Computed values

| Crystal | Symmetry | Case | Method | Calculated band-gap energy [eV] | lab value |
|---|---|---|---|---|---|
| Li₂CuSn₂ | - | (001)-oriented film, about 10 Å thick, with Ag for the outermost Li | HISS | 0.00 | - |
| Sc₃Pt₂Al (100) | Immm | 3.5 Å film | HSE06 | 0.00 | - |
| SrBi2O6 | P-31m | - | PBEsol | 1.26 | optical gap = 2.0 eV (diffuse reflectance) |
| BaMgSi (010) | Pnma | 9.5 Å film | HSE06 | 0.53 | - |
| Zr3Te | P4/mmm | (110) surface, 5.2 Å film | r²SCAN+D3(BJ)-ATM | 0.00 | - |
| Rh₅Zn | - | (101)-oriented film, about 10 Å thick ({331} on the underlying cubic axes), with Pt for the outermost Rh | HSE12s | 0.00 | - |
| Zn5S4Se | I-4 | - | HSE06 | 3.07 | - |
| MgPt₂Ga (101̄0) | P6₃/mmc | 11.0 Å film | HISS | 0.00 | - |
| TiAl₃N₄ (100) | I4/mmm | 6.2 Å film | HSE06 | 0.00 | - |
| Sb2Se3 | C2/m | - | r²SCANh | 0.41 | Sb2Se3 (orthorhombic, Pnma): band gap = 1.2 eV |
| KSnFBr2 | P21/m | sheet, 2 layers | HSE06+D3 | 3.79 | - |
| RhSnTe | P2₁/c | - | HISS+SOC | 0.69 | - |
| Pb₅Se₂Te₃ (112̄0) | R3̄m | 4.5 Å film | HSE06 | 1.81 | - |
| Y₄AgZn (110) | P4/mmm | 5.0 Å film | HLE17 | 0.00 | - |
| BeGeN₂ (100) | Pna2₁ | 12.9 Å film | HISS | 3.24 | bulk BeGeN2 (Pmc21): band gap = 4.9 eV (powder, diffuse reflectance) |
| YSc2S3 | P-3m1 | (11-20) surface, 7.4 Å film | HSE12s | 0.00 | - |
| Sr3FeSn2O9 | P-3m1 | - | PBEsol+SOC | 0.00 | - |
| Hf₂WTiC₄ (112̄0) | R3m | 7.9 Å film | HSE12s | 0.00 | - |
| Mg₂RuIn | P6₃/mmc | - | rev-vdW-DF2 | 0.00 | - |
| Pd₂Au₂Bi | - | (100)-oriented film, about 14 Å thick (on the ordered crystal's own axes), with Pt for the outermost Au | r2SCAN | 0.00 | - |
| InBr₃ | C2/m | atomically thin sheet, 1 layer | rev-vdW-DF2 | 2.80 | - |
| NiV₂F₁₂ | P1̄ | atomically thin sheet, 1 layer | PBEsol+DMFT | 2.86 | - |
| NiSe₂ | P3̄m1 | atomically thin sheet, 2 layers | LDA (VWN) | 0.00 | - |
| Rb₂MgFeH₆ | P3̄m1 | - | PBEsol | 1.40 | - |
| YAgSn (101̄0) | P6₃mc | 8.1 Å film | HSE06 | 0.00 | - |
| ZrSiTe | P4/nmm | atomically thin sheet, 2 layers | LDA | 0.00 | - |
| SrTl₃ (111) | Pm3̄m | 16.9 Å film | HSE06 | 0.00 | - |
| CdMg₂HgS₃Se | Amm2 | - | MS2 | 1.49 | - |
| BaInTaO₅ | C2/c | - | HSE06 | 4.27 | - |
| Mg₄ZnGa | - | (110)-oriented film, about 12 Å thick, with Si for the outermost Ga | r²SCAN-L | 0.00 | - |
| trirutile MgBi₂O₆ (001) | - | 19.6 Å film | HSE06 | 1.52 | MgBi2O6 (P42/mnm): optical gap = 1.8 eV (at an unstated temperature, on a degenerate n-type polycrystal) |
| MnCo | Pmma | - | r²SCAN+SOC | 0.00 | - |